Task: estimate the MACE-MPA-0 (machine-learned potential) result for Ti3ZrSi3Ge (space group #6).
Answer: volume per atom 15.9 Å³ per atom

Measurements on unstrained CoSi2 (Fm-3m) find a volume of 12.87 Å³/atom (diffraction).
Task: estimate the GFN1-xTB (tight binding) result for CaF2-type cobalt disilicide (+2% (001) biaxial strain).
Answer: volume per atom 13.9 Å³ per atom

Task: estimate the MACE-MPA-0 (machine-learned potential) result for ZrSe2 (zirconium diselenide) (space group #137).
Answer: volume per atom 24.3 Å³ per atom

Task: estimate the DFT-PBE result for ordered Si0.5Ge2.5N4 (space group #6) (shear strain of +2.25% between the [010] and [001] directions).
Answer: avg. NN distance r_NN 1.826 angstrom, shortest Si–neighbor distance in the first coordination shell 1.753 angstrom and longest Si–neighbour distance in the first coordination sphere 1.803 angstrom

As measured, AlN (hexagonal) has a band gap of 6.2 eV (300 K, direct).
Q: What does HSEsol give for AlN (aluminum nitride) (space group #194)?
A: The computed band gap E_g is 6.19 eV.

Q: What does LAK give for V3WO8 (space group #47)?
A: The density of states N(E) averaged over approximately E_F ± 0.4 eV is 0.346 states/eV per atom, the DOS spin polarization near E_F is 87.30 % and the maximum local spin moment is 1.654 μB.

Q: What does PET-MAD-S 1.6 (machine-learned potential) give for ZrRuC (space group P-62m)?
A: The E_form is -0.41 eV atom⁻¹.

As measured, Bi2Mg2Ca (P-3m1) has a volume of 29.57 Å³/atom (173 K, diffraction).
Task: estimate the DFT-r2SCAN result for Bi2Mg2Ca (space group #164).
Answer: volume per atom 30.0 Å³ per atom